| crystal | space group | case | theory | remark | result | experiment |
|---|---|---|---|---|---|---|
| Zr3Co2Cu | P4/mmm | +1% biaxial strain in the (001) plane | PBEsol | - | volume 16.0 Å³ per atom | - |
| Fe6Pt3PdNi2 | P4/mmm | - | r²SCAN | - | volume 13.0 Å³ per atom | - |
| Ru$_2$Te$_3$ | No. 148 | - | MS-B86bl | - | computed band gap 0.00 eV | - |
| ScAgZn$_6$ | No. 65 | Cmmm-type ordering | PBEsol | - | volume 15.4 Å³ per atom | - |
| Sr$_2$CdPd$_4$Sb$_3$ | No. 115 | - | r²SCAN | - | energy of formation -0.82 eV per atom | - |
| MnCo$_3$Ga$_2$ | No. 164 | under 1.5 GPa pressure | r²SCAN | - | volume 11.5 Å³ per atom | - |
| AuCuIn$_2$O$_2$Se$_2$ | No. 115 | with the lattice vectors of AuCuBi$_2$O$_2$Se$_2$ | HSE06 | - | density of states within about 0.2 eV of the Fermi level 0.128 states/eV per atom | - |
| Li$_2$NbVS$_4$ | No. 187 | - | SevenNet-0 (machine-learned potential) | - | bulk modulus 69 GPa | - |
| TiBi | No. 194 | starting from the NiAs-type structure | HSE06 | - | density of states within about 0.2 eV of the Fermi level 0.605 states/eV per atom; mean Fermi velocity 3.462 10⁵ m/s | - |
| SrCaMg2Cu4 | P4/mmm | +2% uniaxial strain along [100] | HSE06 | - | computed band gap 0.00 eV | - |
| CClN | R3m | - | HSE06+D3 | - | mean electron mass 1.06 electron masses | - |
| Sc4STe5 | C2/m | - | r²SCAN | - | density of states within about 0.2 eV of the Fermi level 0.174 states/eV per atom | - |
| NbSn$_2$PtTe$_7$Se | No. 6 | -1.5% [001] uniaxial strain | PBEsol | - | lattice constant a 5.790 Å; lattice constant b 8.051 Å; lattice constant c 7.171 Å; density 7.439 g/cm³; mean distance to the nearest neighbour 2.696 Å; shortest distance from Sn to its first shell of neighbours 2.757 Å | - |
| Cr$_2$Mo$_5$ | No. 12 | - | HSE06 | - | density of states within about 0.2 eV of the Fermi level 0.461 states/eV per atom; shear modulus (Hill average) 134.6 GPa; Young's modulus (Hill average) 348.8 GPa; Poisson's ratio (Hill average) 0.295; longitudinal speed of sound in a polycrystal 6.916 km/s; transverse speed of sound in a polycrystal 3.727 km/s | - |
| NbSe2 | Pa-3 | - | r²SCAN+D3(BJ) | - | density of states within about 0.4 eV of the Fermi level 1.046 states/eV per atom; shear modulus (Hill average) 34.87 GPa; Young's modulus (Hill average) 94.55 GPa; energy relative to the trigonal prismatic (2H) structure 434.2 meV/atom; Poisson's ratio (Hill average) 0.356; longitudinal speed of sound in a polycrystal 4.901 km/s | - |
| Hg$_3$SSe$_2$ | No. 156 | -2% [0001] uniaxial strain | HSE06 | - | computed band gap 0.00 eV | - |
| Fr$_2$PdF$_6$ | No. 225 | - | r²SCAN | - | mean electron mass 3.74 electron masses | - |
| MgTi$_4$N$_5$ | No. 71 | - | PET-MAD-S 1.6 (machine-learned potential) | without LO-TO splitting | top optical phonon 596 cm⁻¹ | - |
| InGaS3 | P61 | - | B1WC | - | computed band gap 3.17 eV | band gap 2.73 eV (imaging spectroscopic ellipsometry) |
| RuPb$_2$ | No. 123 | - | LDA | - | bulk modulus 78 GPa | - |
| Fe$_{14}$CoNi | No. 139 | (001)-plane biaxial strain: +2% | rMS-RPBEl | - | net moment 2.37 μB per atom | - |
| NbPdSi | No. 62 | +1% [100] uniaxial strain | r²SCAN | - | computed band gap 0.00 eV | - |
| SrLaAsSe | C2 | - | vdW-DF | doubtful: it includes the strain energy of another functional's geometry | energy relative to the R3m order 11.25 meV/atom | - |
| C$_{10}$H$_{12}$O$_8$ | No. 2 | under 1.5 GPa pressure | r²SCAN+D3(BJ) | - | lattice constant a 4.728 Å; lattice constant b 6.951 Å; lattice constant c 8.408 Å; density 1.672 g/cm³; mean distance to the nearest neighbour 1.166 Å; shortest distance from C to its first shell of neighbours 1.081 Å | - |